Calculations on Y4AsSbBi2 in P2/m with r²SCAN yield a theoretical density of 6.860 g/cm^3, an average nearest-neighbor distance of 3.038 angstrom, an a of 7.553 angstrom, a b of 4.349 angstrom, a c of 7.577 angstrom and an interaxial angle β in the conventional cell of 109.3 °.
Calculations on Mg2ZnS3 in P-3m1 with TM yield a calculated band gap of 1.8 eV.
With HSE12s, we obtain for A15 Ta3Au in Pm-3n (uniaxial strain ε = -0.5% along [001]) a lowest ω_opt(Γ) (< 0 if imaginary) of 80.78 cm^-1.
With rev-vdW-DF2, we obtain for Ti2RhN in R-3m an electronic density of states near the Fermi level (within about 0.2 eV) of 0.816 states/eV per atom and an average Fermi velocity of 2.959 10⁵ m/s.
With r²SCAN, we obtain for La2Al2TeSe3 in Pm (with the lattice vectors of La2Ga2TeSe3) a lowest ω_opt(Γ) (< 0 if imaginary) of 75.70 cm^-1.
Calculations on BaCu2InSn in I-4m2 with r²SCAN yield a ΔHf of -0.3 eV per atom.
Calculations on CsHSe in Pm with r2SCAN+rVV10 yield a V/N of 28 Å³ per atom.
With r2SCAN+rVV10, we obtain for NiSi2 in Fm-3m a V/N of 13 Å³ per atom. Measurements on it find a volume of 13.17 Å³/atom (diffraction).
Calculations on BeOsGe in I4mm (with the lattice vectors of BeOsSi) with HSE yield a calculated Eg (direct) of 2.353 eV.
Calculations on Sc2NiZn in Fm-3m with r²SCAN yield a theoretical density of 5.233 g/cm^3, an average nearest-neighbor distance of 2.804 angstrom, an a of 6.476 angstrom and a mean bond length between the Sc site and its 8 nearest neighbours of 2.804 angstrom.
With r²SCAN, we obtain for Y2InTaO7 in Ama2 a calculated band gap of 3.9 eV.
Calculations on Mn2CoGa in F-43m (+2.4% biaxial strain in the (111) plane) with HSE (remark: doubtful) yield a strain energy per atom of 9.110 meV atom⁻¹ and a mean in-plane stress (negative in compression) of 3.937 GPa.
Calculations on NbRuAl in P-6m2 with GGA-PBEsol (remark: without LO-TO splitting) yield a top zone-centre optical mode of 367 cm^-1.
Calculations on BaSrIn in F-43m with HSE (remark: without LO-TO splitting) yield a top zone-centre optical mode of 91 cm^-1.
Calculations on CuIn2AsTe2 in I-4m2 with HSE yield a calculated band gap of 0.6 eV.
With GGA-PBEsol, we obtain for Zn4HgS5 in R3m a lowest ω_opt(Γ) (< 0 if imaginary) of 27.02 cm^-1.